Computed values

HSE06 run on PbSn₃O₄ (Pmm2), nanosheet, 2 monolayers (remark: doubtful) finished: ionisation energy = 5.4 eV
PBEsol run on Pb₂SnTiO₆(100) (I4/m), 5.7 Å slab (remark: doubtful: it includes the strain energy of another functional's geometry) finished: specific surface energy = 0.6 J/m2
PBEsol+D3 run on Al₄TeSe₂S (P3m1), As substitutional on Se (site 2 of 2), 1/8 substitution (remark: doubtful) finished: total magnetization of the cell = 0.066 μB, highest spin magnetic moment among all atomic sites = 0.027 μB
SevenNet-l3i5 (machine-learned potential) run on AlB₃P₂As₂ (R3m), Ge substitutional on As (3-fold site), 1/8 substitution finished: ΔE_sub = 0.7 eV
r²SCAN+D3(BJ) run on WMoTe₂Se₂ (Pm) finished: electron band mass = 0.54 mₑ
PBEsol run on InGaAlAs₃(100) (Imm2), 8.2 Å slab finished: average nearest-neighbor distance = 2.481 Å, film thickness t from the outermost nuclear positions = 6.786 Å, minimum nearest-neighbour distance = 2.436 Å
PBE run on zinc blende cadmium sulphide(110), 10.5 Å slab finished: specific surface energy = 0.4 J/m2
LDA run on GeSb₂S₂Te₂ (R3m), nanosheet, 1 monolayer (remark: doubtful) finished: ionisation energy = 6.4 eV
PBE run on PbAs₂O₆ (P3̄1m) finished: volume per atom = 13 Å³/atom
PBE+D3 run on Mg₃Al₂Si₃N₈ (Pm) (remark: doubtful: it includes the strain energy of another functional's geometry) finished: E_f = -1.1 eV atom⁻¹
PBEsol run on β-potassium bismuth sulfide(112̄0), 12.3 Å slab finished: calculated smallest direct gap = 1.777 eV [expt.: bulk KBiS2 (alloy, Fm-3m): band gap = 1.23 eV (diffuse reflectance)]
PBE0@PBE run on Mo2S3Te, sheet (remark: doubtful) finished: ionisation energy = 5.6 eV
SevenNet-0 (machine-learned potential) run on Li7Mg (P-6m2), neutral Li vacancy (site 3 of 3), 48-atom cell, Mg-rich finished: defect formation energy = 0.5 eV
PBEsol run on Pd₄Se(001) (P4̄2₁c), 8.5 Å slab finished: vacuum work function = 4.8 eV
PBEsol run on TiRu2Cu (P4/mmm), (110) surface, 4.3 Å film finished: vacuum work function = 4.2 eV
PET-OMAD-S (machine-learned potential) run on cubic strontium disilicide, neutral Sr vacancy defect, 24-site supercell, μ_Sr at the Sr-rich limit finished: defect formation energy = 2.5 eV